Simulation summary

We ran RPBE on HgTe in F-43m and found that its elastic modulus C33 is 38.0 GPa, its elastic modulus C44 is 18.1 GPa and its elastic modulus C66 is 18.1 GPa. Experiment gives it a C44 of 21.1 GPa (zinc blende, 300 K). We ran rev-vdW-DF2 on LaAgSb2 in P4/nmm and found that its cell parameter a is 4.419 angstrom and its cell length c is 10.783 angstrom. As measured, it has a = 4.39, c = 10.84 Å (tetragonal high-temperature phase). We ran HSE06+D3 on EuWO4 in I41/a (remark: D3 may have made this false) and found that its total (electronic + ionic) dielectric constant is 9. As measured, it has a static permittivity of 7.3 (scheelite type, at 450 kHz). When BaNiF4 in Cmc21 is calculated with HSEsol, the cell parameter a is 4.105 angstrom, the b lattice parameter is 14.407 angstrom and the cell length c is 5.760 angstrom. Experimentally, it has a = 4.14 Å (on the paper's own axes). We ran PBEsol on Hf2Au in I4/mmm and found that its mean atomic volume is 20 Å³/atom. In experiments on it, the volume is 20.19 Å³/atom (diffraction). When MoBr3 in Pmmn is calculated with MS2, the calculated bandgap energy is 1.9 eV. When Tl3PS4 in Pnma is calculated with vdW-DF3-opt2, the formation energy from the elements is -0.4 eV atom⁻¹. When PbFeO(BO3) in Pnma is calculated with r²SCAN+D3, Reuss's bound, as under hydrostatic pressure, the bulk modulus is 58 GPa. When α-GeTe in R3m is calculated with r²SCAN+rVV10, corrected for spin-orbit coupling, the formation energy from the elements is 0.0 eV atom⁻¹. In the lab, GeTe (R3m) shows a formation enthalpy of -7.8 kcal/mol (298 K). We ran HSEsol on half-Heusler NbFeSb and found that its cell parameter a is 5.838 angstrom. When it is measured, a = 5.956 Å (300 K, powder XRD). When zircon-type YVO4 is calculated with LDA, the maximum phonon frequency at Γ with the non-analytical term correction is 974 cm⁻¹. When CsTmCdTe3 in Cmcm (on the r2SCAN+rVV10 structure) is calculated with DD-r²SCANH (remark: 4f levels left out), the calculated min. direct gap is 2.74 eV. In experiments on CsTmCdTe3 (Cmcm), the band gap is 2.01 eV (orthorhombic).